Computed values

We ran DFT-r2SCAN on tetragonal Al4Co2Cu (space group I4/mmm) and found that its DOS near EF (about ±0.2 eV) is 0.647 states/eV per atom.
When the (100) surface of MgZn2Se3 (space group I-4m2) (8.1 Å film) is calculated with DFT-PBEsol, the surface energy γ is 0.4 J/m^2.
As measured, bulk Ba2YTaO6 (Fm-3m) has a band gap of 4.6 eV (powder, diffuse reflectance). We ran DFT-r2SCAN on a (100) slab of tetragonal Ba2YTaO6 (barium yttrium tantalate) (space group I4/m) (11.8 Å film) and found that its calculated Eg (direct) is 3.917 eV.
When a neutral Cu vacancy in Cu2ZnSnSeTe3 (space group Cm) (32-atom cell) is calculated with DFT-PBEsol, the DOS near EF (about ±0.4 eV) is 0.292 states/eV per atom.